1. Fe7Mn3PdNi3 (#99): r²SCAN DOS within ~0.4 eV of E_F 0.632 states/eV per atom, degree of spin polarisation around E_F -51.85 %, maximum local spin moment 3.648 μB
2. PtNiGeSi (#6): SevenNet-0 (machine-learned potential) enthalpy of formation -0.52 eV atom⁻¹
3. Ba3Mg2Cu2As4 (#164): GGA-PBEsol K_0 54 GPa
4. Ti2Pd2GaSb (#40): PET-OMat-S (machine-learned potential) enthalpy of formation -0.58 eV atom⁻¹
5. Ca2SnSe4 (#65): HSEsol theoretical band gap E_g 1.13 eV
6. NbRu3 (#139), -1.2% uniaxial strain along [001]: HSE DOS within ~0.2 eV of E_F 0.704 states/eV per atom, mean Fermi velocity ⟨v_F⟩ 6.313 10⁵ m/s
7. Mn3B4 (Immm), -0.8% biaxial strain in the (100) plane: PBEsol+DMFT largest long-lived d-shell local moment in the paramagnetic state 1.198 μB, largest instantaneous d-shell magnetic moment 2.180 μB, QP mass enhancement 3.024
8. Sn2ZrS3Te3 (#156), +0.8% uniaxial strain along [11-20]: rev-vdW-DF2 DOS within ~0.2 eV of E_F 0.338 states/eV per atom, strain energy E_s 0.242 meV atom⁻¹, axial stress under uniaxial loading (tensile positive) 0.446 GPa
9. C4H12Br4FeP (#216): SevenNet-l3i5+D3(BJ) (machine-learned potential) mean atomic volume 14.5 Å^3/atom
10. double perovskite barium zinc tungstate: vdW-DF3-opt2 mean atomic volume 13.5 Å^3/atom [measured: volume = 13.37 Å³/atom (diffraction)]
11. La4Zn3 (#148): HSE theoretical band gap E_g 0.00 eV
12. UPTe (#139): DFT-LDA DOS within ~0.2 eV of E_F 2.029 states/eV per atom, degree of spin polarisation around E_F 65.38 %, maximum local spin moment 1.192 μB [measured: ordered moment = 1.44 μB (for U, at liquid helium temperature, by neutron diffraction)]
13. Ni2FeGaN (#123): PBEsol+DMFT largest long-lived d-shell local moment in the paramagnetic state 1.647 μB, largest instantaneous d-shell magnetic moment 2.231 μB
14. MgMnSe2 (#123), at 5 GPa: MACE-MPA-0 (machine-learned potential) (remark: not the ground state) mean atomic volume 19.1 Å^3/atom
15. TiRuAl (#38), -1.5% uniaxial strain along [001]: PET-OMAD-S (machine-learned potential) mean atomic volume 15.0 Å^3/atom
16. Pb2SiC (R3m), at 1 GPa: HSE theoretical band gap E_g 0.00 eV